With PET-OMAD-S (machine-learned potential), we obtain for α′-Ag3In [Pm-3m] a formation energy of -0.05 eV/atom. Calculations on NbMoN2 [Cm] (-1% biaxial strain in the (001) plane) with DFT (PBEsol) yield a lattice constant a of 12.32 Å, a lattice constant b of 2.849 Å, a lattice constant c of 7.588 Å, a density of 8.967 g/cm³, a mean distance to the nearest neighbour of 2.154 Å and a shortest distance from Nb to its first shell of neighbours of 2.158 Å. With DFT (PBE), we obtain for BaSrNCl [R3m, rhombohedral] (remark: without LO-TO splitting) a highest zone-center phonon of 369 cm-1. Calculations on Bi₂Mn₂O₃Se₂ [I4/mmm, tetragonal] (+2% uniaxial strain along [100]) with HSE06 hybrid DFT (remark: not the ground state) yield a magnetic moment of 1.11 μB/atom. With PBE+D3(BJ), we obtain for HfPtS₄ [P2/m, monoclinic] (-3% uniaxial strain along [001]) a volume of 19.4 Å³/atom. With SevenNet-l3i5 (machine-learned potential), we obtain for WMoC [I-4m2, tetragonal] a shear modulus (Hill average) of 77.11 GPa, a Young's modulus (Hill average) of 208.6 GPa, an elastic constant C11 of 496.8 GPa, an elastic constant C12 of 189.7 GPa, an elastic constant C13 of 170.8 GPa and an elastic constant C33 of 234.2 GPa. Calculations on InGa₂P₃ [P3m1, trigonal] with DFT (PBEsol) yield a bulk modulus of 76 GPa. With HSE06 hybrid DFT, we obtain for ordered GaP₀.₇₅Sb₀.₂₅ [Amm2, orthorhombic] a calculated band gap of 1.02 eV. Calculations on HfZrNb₂N₄ [Pmmm, orthorhombic] (+2.25% biaxial strain in the (100) plane) with DFT (PBE) yield a longest distance from Zr to its first shell of neighbours of 2.298 Å and a strain normal to the (100) plane of -1.890 %. With PET-OMat-S (machine-learned potential), we obtain for ScInGaBN₄ [P2/m, monoclinic] a lowest optical phonon at the zone centre (negative if imaginary) of 42.86 cm⁻¹. With r2SCAN meta-GGA, we obtain for CuAu-ordered GaAs₀.₅P₀.₅ [P-4m2, tetragonal] a volume of 21.7 Å³/atom. With PET-OMat-S (machine-learned potential), we obtain for Zn₄S₂SeTe [P3m1, trigonal] (P3m1 order with 30% unlike pairs) a formation energy of -0.65 eV/atom. With PET-OMAD-S (machine-learned potential), we obtain for KSnSb [P6₃mc, hexagonal] a formation energy of -0.34 eV/atom. With DFT-LDA, we obtain for V2WMoTe8 [P-6m2] a density of states within about 0.4 eV of the Fermi level of 0.424 states/eV per atom, a spin polarisation near the Fermi level of -13.94 % and a largest spin moment on one atom of 0.704 μB. Calculations on HfTiNbN₃ [Imm2, orthorhombic] with DFT (PBEsol) yield a lattice constant a of 3.081 Å, a lattice constant b of 4.360 Å, a lattice constant c of 9.330 Å, a density of 9.575 g/cm³ and a mean distance to the nearest neighbour of 2.156 Å. With DFT (PBEsol), we obtain for GaAl₂As₃ [P3m1, trigonal] (on the lattice of GaAl2P3) a mean distance to the nearest neighbour of 2.364 Å and a mean distance from the As site to its 4 nearest neighbours of 2.365 Å. Calculations on Pb2HfTiO6 [Pmm2] (-2% biaxial strain in the (001) plane) with DFT (PBE) yield a lattice constant a of 3.973 Å, a lattice constant b of 7.851 Å, a lattice constant c of 4.523 Å, a density of 8.671 g/cm³, a mean distance to the nearest neighbour of 2.038 Å and a shortest distance from O to its first shell of neighbours of 1.756 Å. Experiment gives unstrained CuGaSe2 (I-42d) a volume of 21.76 Å³/atom (293 K, diffraction). Calculations on chalcopyrite CuGaSe₂ [I-42d, tetragonal] (+1.5% biaxial strain in the (001) plane) with MACE-MPA-0+D3(BJ) (machine-learned potential) yield a volume of 22.0 Å³/atom. Calculations on Sr₂HfNbO₆ [P4/mmm, tetragonal] with DFT (PBE) yield a volume of 13.8 Å³/atom. With DFT (PBEsol), we obtain for MnFeNi₆ [P4/mmm, tetragonal] (+1% biaxial strain in the (100) plane) a magnetic moment of 1.20 μB/atom. Calculations on RuSi₂ [Fm-3m, cubic] with optB88-vdW (remark: without LO-TO splitting) yield a highest zone-center phonon of 240 cm-1. Calculations on TaVS5 [Pmm2] with r2SCAN meta-GGA (remark: doubtful: it relaxed to a cell whose proportions differ from the given one's by over 8%) yield a calculated band gap of 0.60 eV. With PET-OMAD-S (machine-learned potential), we obtain for Y₂TaNbO₈ [P2, monoclinic] a volume of 12.1 Å³/atom. With PBE+D3(BJ), we obtain for ordered W₀.₅Mo₀.₅Se₂ [P-3m1, trigonal] (+4.5% biaxial strain in the (0001) plane, other dimensions held) an energy relative to the unstrained cell of 52.19 meV/atom and a mean in-plane stress, positive in tension of 8.707 GPa. Calculations on ordered Sn₀.₇₅Ge₀.₂₅O₂ [Cmmm, orthorhombic] (+2% uniaxial strain along [010], other dimensions held) with DFT (PBEsol) yield an electron effective mass of 0.17 m_e. With PET-OMAD-S (machine-learned potential), we obtain for MgCd2ZnTe4 [Pm] a bulk modulus of 41 GPa. Calculations on L21 FeCo₂Ge with DFT (PBE) yield a mean Fermi velocity of 2.832 10⁵ m/s and a largest spin moment on one atom of 2.806 μB. With PET-MAD-S 1.6 (machine-learned potential), we obtain for Y₂InN₃ [P-3m1, trigonal] a volume of 13.9 Å³/atom. With PBE+D3(BJ), we obtain for TiPtSe₄ [P2/m, monoclinic] (at 4 GPa) (remark: doubtful) a density of states within about 0.2 eV of the Fermi level of 0.285 states/eV per atom. Calculations on SnCuO2 [P4/nmm] with DFT-LDA yield a lowest optical phonon at the zone centre (negative if imaginary) of 19.46 cm⁻¹. With DFT (PBE), we obtain for InAl₂P₂As [P3m1, trigonal] (+2.25% shear strain between [1-100] and [11-20]) (remark: without LO-TO splitting) a highest zone-center phonon of 410 cm-1. As measured, AlN (P63mc) has a volume of 10.43 Å³/atom (diffraction). Calculations on wurtzite AlN [P63mc] with DFT-LDA yield a volume of 10.2 Å³/atom.